Simulation summary

WTiV2Si4 in Pmm2, -2.25% biaxial strain in the (100) plane | r2SCAN | density of states within about 0.2 eV of the Fermi energy 0.453 states/eV per atom
orthorhombic PdAsSe in Immm, No. 71 | PBE+D3(BJ) | density of states within about 0.2 eV of the Fermi energy 0.551 states/eV per atom
tetragonal CdCoO2 in P-4m2, No. 115 | PBE (remark: not the ground state) | density of states within about 0.2 eV of the Fermi energy 0.473 states/eV per atom | average band velocity magnitude at E_F 1.480 10⁵ m/s | spin polarization near the Fermi level -91.19 % | Hill shear modulus 14.53 GPa | isotropic Young's modulus in the Voigt–Reuss–Hill (VRH) scheme 41.82 GPa | elastic constant C11 165.9 GPa
BaCoSO in Cmcm, +2.25% uniaxial strain along [010], other dimensions held | PBEsol | density of states within about 0.2 eV of the Fermi energy 0.619 states/eV per atom | maximum local spin moment 2.240 μ_B | energy difference ΔE with respect to the unstrained lattice 2.742 meV/atom | uniaxial normal stress (compression negative) 2.253 GPa [lab value: unstrained BaCoSO (orthorhombic, BaZnSO type, Cmcm): ordered moment 3.017 μB (single crystal, for Co, 100 K, neutron Laue diffraction refinement)]
orthorhombic Mo2NbN3 in Immm, No. 71 | PBE | density of states within about 0.2 eV of the Fermi energy 0.615 states/eV per atom
tetragonal Cr4MnFeB4 in P4/m, No. 83 | LDA | density of states within about 0.2 eV of the Fermi energy 0.869 states/eV per atom | spin polarization near the Fermi level -4.30 % | maximum local spin moment 1.412 μ_B
beta-diniobium nitride, -1.2% biaxial strain in the (0001) plane | LDA (remark: doubtful: the k-mesh, or the interpolation on it, may be too coarse) | density of states within about 0.2 eV of the Fermi energy 0.371 states/eV per atom
NaTl in Fd-3m | r2SCAN | density of states within about 0.2 eV of the Fermi energy 0.322 states/eV per atom | average band velocity magnitude at E_F 6.796 10⁵ m/s
tetragonal SRO in I4/mcm, No. 140, +3% uniaxial strain along [110], other dimensions held | PW91 | density of states within about 0.2 eV of the Fermi energy 0.438 states/eV per atom | spin polarization near the Fermi level -40.54 % | maximum local spin moment 1.324 μ_B [lab value: unstrained SrRuO3 (Pnma): ordered moment 1.4 μB (for Ru, neutron powder diffraction)]
hexagonal Ni2SeS in P-6m2, No. 187, +3.6% shear strain between [1-100] and [0001] | PBE (remark: doubtful: the average over energy may be far from the value at the Fermi level itself, and can even change the other way) | density of states within about 0.2 eV of the Fermi energy 0.662 states/eV per atom
tetragonal CoCu2 in I4/mmm, No. 139, +1% biaxial strain in the (110) plane | WC | density of states within about 0.2 eV of the Fermi energy 0.803 states/eV per atom | average band velocity magnitude at E_F 3.585 10⁵ m/s | spin polarization near the Fermi level -60.24 % | maximum local spin moment 1.613 μ_B
orthorhombic ZrSi3CGe3 in Pmm2, No. 25 | r2SCAN | density of states within about 0.2 eV of the Fermi energy 0.108 states/eV per atom